We ran DFT-r2SCAN on the (112) surface of tetragonal intermetallic CuBe3 in P-4m2 and found that its surface energy is 2.4 J/m2.
When orthorhombic strontium tin nitride (Sr7SnN6) in Pbcn is calculated with DFT-r2SCAN, the formation energy is -0.7 eV atom⁻¹.
We ran an estimate of Ce³⁺'s light (PBEsol ΔSCF and a learned potential's force constants, scaled to measurement) on monoclinic Li2Ba2Mg2Al2GeSiN8 in C2 and found that its estimated Ce³⁺ 5d→4f emission energy is 1.95 eV.
When rhombohedral magnesium cadmium sulfide (MgCdS2) in R-3m is calculated with r2SCAN+rVV10, the volume is 19 Å³ per atom.
When triclinic Cs4Fe5Ge4Si3O24 in P-1 is calculated with r2SCAN+U, the mass per unit volume is 3.76 g/cm^3 and the energy relative to competing phases is 31 meV/atom.
When Y2ZrO4F2 in P-3m1 is calculated with r2SCAN+rVV10, the formation energy is -4.1 eV atom⁻¹.
When orthorhombic strontium americium oxide (Sr2Am2O5) in Cmcm is calculated with DFT-r2SCAN, the K_0 is 104 GPa.
When rhombohedral Ca3Sn(CN2)4 in R3m is calculated with DFT-r2SCAN, the volume is 15 Å³ per atom.
When tetragonal Mg2TeS in P-4m2 is calculated with DFT-HSE06, the volume is 28 Å³ per atom.
We ran DFT-r2SCAN on orthorhombic Ag2BiCuAl4O12 in Immm and found that its volume is 10 Å³ per atom.
We ran DFT-r2SCAN on monoclinic intermetallic Co2RhPt in P2/m and found that its highest magnetic moment on any atom is 2.21 μ_B, its net magnetization is 1.23 T, its unsigned degree of spin polarisation at E_F is 45 % and its magnetic energy difference ΔE = E_other − E_FM (lowest-energy other order) is 61 meV per magnetic atom.
When monoclinic Ba3NiAs2Cl4 in P2_1/m is calculated with r2SCAN+rVV10, the volume is 33 Å³ per atom.
When monoclinic cesium platinum gallium selenide (CsPt2GaSe6) in P2/m is calculated with r2SCAN+rVV10, the formation energy is -0.7 eV atom⁻¹.
We ran PBE0 on triclinic Ba7Ca8Ni(O2)16 in P1 and found that its theoretical band gap E_g is 4.6 eV.
When triclinic Be6PbGe5P12 in P1 is calculated with DFT-r2SCAN, the mass per unit volume is 3.83 g/cm^3, the energy relative to competing phases is 44 meV/atom and the atomization energy per atom is 3.86 eV atom⁻¹.
We ran r2SCAN+rVV10 on monoclinic cesium lanthanum bismuth telluride (Cs5LaBi4Te10) in C2/m and found that its shear modulus is 15 GPa and its Young's modulus is 38 GPa.
We ran DFT-r2SCAN on the (111) surface of cubic barium copper niobium oxide (Ba2CuNbO6) in Fm-3m and found that its surface energy is 1.0 J/m2.
We ran G0W0@r2SCAN (with r2SCAN's spin-orbit coupling added) on trigonal Rb4InHf2ZrSbO12 in P3m1 and found that its theoretical minimum direct band gap (G0W0+SOC) is 5.36 eV and its theoretical difference between the direct and fundamental band gaps (G0W0+SOC) is 0.00 eV.
We ran r2SCAN+U on hexagonal calcium nickel oxide (CaNi3O6) in P6_322 and found that its shear modulus is 57 GPa and its Young's modulus is 147 GPa.
When the (100) surface of Ir2SnSb4Te in Pnnm is calculated with DFT-r2SCAN, the E_vac − E_F is 4.8 eV.
When monoclinic chromium zirconium niobium telluride (CrZrNb10Te16) in Pm is calculated with DFT-r2SCAN, the shear modulus is 33 GPa and the Young's modulus is 83 GPa.
We ran DFT-HSE06 on orthorhombic Mg2CdTeSe2 in Pmn2_1 and found that its theoretical band gap E_g is 1.9 eV.
When Zr5CN4 in I4/m is calculated with DFT-r2SCAN, the shear modulus is 165 GPa and the Young's modulus is 408 GPa.
We ran DFT-r2SCAN on tetragonal copper gallium aluminum telluride (Cu2GaAlTe4) in I-4 and found that its volume is 27 Å³ per atom.